First-principles data

When Zn2GeSiN4 (Pc) is calculated with HSE06@PBE, the calculated band-gap energy is 3.94 eV.
When O3 Pb1 Sb1 (Pm-3m) is calculated with PW91, the mean density of states in a window of roughly ±0.2 eV centred on E_F is 0.143 states/eV per atom.
We ran DFT (PBE) on cubic spinel ZnGa2O4 (+2.4% strain applied along the [111] axis) and found that its calculated direct band gap is 2.592 eV.
We ran GW (G₀W₀@LDA) on rocksalt PbTe (Fm-3m) and found that its calculated direct band gap is 1.081 eV. Experiment gives it a smallest direct gap of 0.32 eV (rocksalt, 300 K, direct).
When YLuAl2O6 (P-3m1) is calculated with DFT (r2SCAN), the directionally averaged hole effective mass (harmonic mean) is 1.176 m0.
We ran DFT (PBE) on Bi1 Ga1 Ge1 Se4 (I-4m2) (under an applied pressure of 2 GPa) and found that its DOS at E_F is 0.299 states/eV per atom.
We ran DFT (LDA) on B7 N8 Sb1 (P-6m2) and found that its mean density of states in a window of roughly ±0.4 eV centred on E_F is 0.111 states/eV per atom.
We ran PBE+D3(BJ) on alpha-NaS (P-62m) (+1.6% biaxial strain in the (0001) plane) and found that its calculated direct band gap is 1.741 eV.
We ran DFT (LDA) on Ge2 Si1 Sn3 (P3m1) (remark: without LO-TO splitting) and found that its highest-frequency Γ mode without LO–TO splitting is 345 cm^-1.
When Cu1 Te1 (F-43m) is calculated with DFT (r2SCAN), the volume is 24.9 Å³ per atom. As measured, Cu1 Te1 (Pmmn) has a volume of 22.45 Å³/atom (diffraction).
We ran r2SCAN+D3(BJ) on CuGaAsCl (R3m) and found that its Fermi-surface average of v_F is 3.913 10⁵ m/s.
We ran DFT (PBE) on WMoCo6 (P-6m2) and found that its lattice parameter a is 5.103 angstrom, its c-axis lattice parameter is 4.087 angstrom, its ρ is 11.41 g cm⁻³, its average distance from each atom to its closest neighbor is 2.496 angstrom, its shortest Co nearest-neighbour distance is 2.474 angstrom and its maximum distance from Co to its first-shell neighbors is 2.629 angstrom.